1. Co(SO4)2 (#12): r2SCAN+U+rVV10 and HSE06 high-frequency dielectric constant ε_∞ 4.01, ε_ion 3.76, RI 2.00, linear birefringence 0.933, sub-gap reflectivity R 0.112, electronic polarisability 16.0 Å³ per formula unit
2. Ag2Ti4O9 (C2/m): hybrid DFT (HSE06) high-frequency dielectric constant ε_∞ 4.76, RI 2.18, linear birefringence 0.029, sub-gap reflectivity R 0.138, electronic polarisability 24.7 Å³ per formula unit
3. Y(SeO3)F (#11): DFT (r2SCAN) high-frequency dielectric constant ε_∞ 2.81, ε_ion 4.93, RI 1.68, linear birefringence 0.220, sub-gap reflectivity R 0.064, electronic polarisability 9.03 Å³ per formula unit
4. La2GeMoO8 (#82): DFT (r2SCAN) high-frequency dielectric constant ε_∞ 4.29, ε_ion 12.2, RI 2.07, linear birefringence 0.046, sub-gap reflectivity R 0.121, electronic polarisability 20.4 Å³ per formula unit
5. Hg2CdO2(SeO4) (#2): DFT (r2SCAN) high-frequency dielectric constant ε_∞ 3.93, ε_ion 5.17, RI 1.98, linear birefringence 0.270, sub-gap reflectivity R 0.108, electronic polarisability 18.3 Å³ per formula unit
6. MgHg2S3 (#36): hybrid DFT (HSE06) high-frequency dielectric constant ε_∞ 5.78, RI 2.40, linear birefringence 0.029, sub-gap reflectivity R 0.170, electronic polarisability 21.6 Å³ per formula unit
7. Cs2UCl6 (cesium hexachlorouranate(IV)) (#164): r2SCAN+U and HSE06 high-frequency dielectric constant ε_∞ 2.77, ε_ion 4.15, RI 1.66, linear birefringence 0.028, sub-gap reflectivity R 0.062, electronic polarisability 26.6 Å³ per formula unit
8. SnF3 (#225): DFT (r2SCAN) (remark: has imaginary modes) high-frequency dielectric constant ε_∞ 2.42, ε_ion 6.50, RI 1.55, linear birefringence 0.000, sub-gap reflectivity R 0.047, electronic polarisability 6.31 Å³ per formula unit
9. Cu2GeO3 (#9): DFT (r2SCAN) high-frequency dielectric constant ε_∞ 5.85, ε_ion 4.71, RI 2.42, linear birefringence 0.189, sub-gap reflectivity R 0.172, electronic polarisability 11.0 Å³ per formula unit
10. UO2(H2AsO4)2·H2O (#15): hybrid DFT (HSE06) high-frequency dielectric constant ε_∞ 2.85, RI 1.69, linear birefringence 0.061, sub-gap reflectivity R 0.066, electronic polarisability 19.0 Å³ per formula unit
11. NiIn2SnO6 (#146): r2SCAN+U and HSE06 high-frequency dielectric constant ε_∞ 4.20, ε_ion 6.89, RI 2.05, linear birefringence 0.046, sub-gap reflectivity R 0.118, electronic polarisability 14.6 Å³ per formula unit
12. Y2ZrO5 (#62): DFT (r2SCAN) high-frequency dielectric constant ε_∞ 4.67, ε_ion 15.6, RI 2.16, linear birefringence 0.059, sub-gap reflectivity R 0.135, electronic polarisability 12.4 Å³ per formula unit
13. SnIrSe (#14): DFT (r2SCAN) high-frequency dielectric constant ε_∞ 18.8, ε_ion 8.69, RI 4.33, linear birefringence 0.148, sub-gap reflectivity R 0.391, electronic polarisability 12.5 Å³ per formula unit
14. Ca3SeF3 (#148): hybrid DFT (HSE06) high-frequency dielectric constant ε_∞ 4.24, RI 2.06, linear birefringence 0.129, sub-gap reflectivity R 0.120, electronic polarisability 16.6 Å³ per formula unit
15. NdOBr (neodymium oxybromide) (#129): DFT (r2SCAN) high-frequency dielectric constant ε_∞ 4.07, ε_ion 7.70, RI 2.02, linear birefringence 0.131, sub-gap reflectivity R 0.114, electronic polarisability 7.96 Å³ per formula unit
16. lime (calcium oxide): DFT (r2SCAN) high-frequency dielectric constant ε_∞ 3.52, ε_ion 10.5, RI 1.88, linear birefringence 0.000, sub-gap reflectivity R 0.093, electronic polarisability 3.00 Å³ per formula unit [lab value: electronic permittivity 3.28 (NaCl type), refractive index 1.837 (at 600 nm)]